Calculated properties

formula  space group  system  method  remark  volume [Å³ per atom]  measured
rhombohedral intermetallic PdAu2Sn4  No. 166  -  HSE06 hybrid DFT  -  23.0  -
orthorhombic indium(I) chloride (InCl)  No. 63  +1.5% isotropic strain within the (001) plane  DFT-LDA  -  25.9  unstrained InCl (P213): volume 29.56 Å³/atom (diffraction)
Ca3HfZr2Sb6  Cm  -  SG4  -  27.4  -
tetragonal intermetallic MoAu2Ag  No. 123  -  r2SCAN meta-GGA  -  16.7  -
tetragonal intermetallic ZrGaTl2  No. 139  -  HSE06 hybrid DFT  -  21.7  -
rhombohedral Na2SiSeO6  No. 146  -  PET-OMat-S (machine-learned potential)  -  11.0  -
tetragonal Hf3TaCN3  No. 123  -  HISS  -  11.4  -
rhombohedral PdNi2Ge4 (palladium nickel germanide)  No. 166  -  r2SCAN meta-GGA  -  15.2  -
orthorhombic Ag2GeSe2Te  No. 36  -  r2SCAN meta-GGA  -  27.6  -
SiO2  Cc  +1.6% biaxial strain in the (010) plane  mBEEF  -  15.8  unstrained SiO2 (Cc): volume 14.65 Å³/atom (diffraction)
NiCo2In3  P4/mmm  -  HSE12s  doubtful  16.7  -
trigonal cadmium telluride (CdTe)  No. 156  -  r2SCAN meta-GGA  -  35.3  CdTe (F-43m): volume 34.01 Å³/atom (diffraction)
cubic Li2AuGe (lithium gold germanide)  No. 216  -  optB88-vdW  -  15.4  volume 14.68 Å³/atom (diffraction)
tetragonal MgZrN2 (magnesium zirconium nitride)  No. 141  -2% isotropic strain within the (001) plane  AM05  -  11.0  -
monoclinic CsRb3I8 (cesium rubidium iodide)  No. 8  -  DFT (PBEsol)  -  50.4  -
rutile tin dioxide  -  +1.2% isotropic strain within the (110) plane  DFT (PBEsol)  -  12.4  unstrained SnO2 (P42/mnm): volume 11.92 Å³/atom (diffraction)
orthorhombic yttrium fluorosulfide (YSF)  No. 62  -  r2SCAN meta-GGA  -  20.5  YSF (P63/mmc): volume 19.75 Å³/atom (diffraction)
trigonal Na2ThBr6 (sodium thorium bromide)  No. 162  -  MACE-MPA-0+D3(BJ) (machine-learned potential)  -  32.8  -
tetragonal La2NbAsO8  No. 119  +1% isotropic strain within the (100) plane  r2SCAN meta-GGA  -  16.0  -
tetragonal In2GaNAs2  No. 119  -  r2SCAN meta-GGA  -  21.8  -
wurtzite beryllium oxide  -  -1% strain applied along the [1-100] axis  SG4  -  6.8  unstrained BeO (P63mc): volume 6.90 Å³/atom (diffraction)
tetragonal Fr2PI5  No. 107  -  HSE06 hybrid DFT  -  51.3  -
rhombohedral intermetallic La2Co3Ni  No. 166  -  r2SCAN meta-GGA  doubtful: it relaxed to a cell whose proportions differ from the given one's by over 8%  16.9  -
trigonal Sn4Ge7C  No. 156  -  SOGGA  -  24.2  -
monoclinic KNaTeBr2Cl4  No. 5  -  DFT (PBEsol)  -  32.6  -
TiRu5  Amm2  -  SevenNet-l3i5 (machine-learned potential)  -  14.2  -
rhombohedral intermetallic Ru2CoCu  No. 166  -  r2SCAN meta-GGA  -  12.6  -
rhombohedral ZnCdSn2O6 (zinc cadmium tin oxide)  No. 146  -  MACE-MPA-0 (machine-learned potential)  -  12.3  -
VRuCoSi3  R3m  at 12 GPa  HSE06 hybrid DFT  -  13.1  -
Rb2InBiBr5Cl  P1  -  HSE06 hybrid DFT  -  40.5  -
Zr2ZnN  C2/m  -  optPBE-vdW  -  16.4  -
tetragonal CdHg2Zn2Se5 (cadmium mercury zinc selenide)  No. 119  -2% isotropic strain within the (001) plane  CAM-B3LYP  -  26.4  -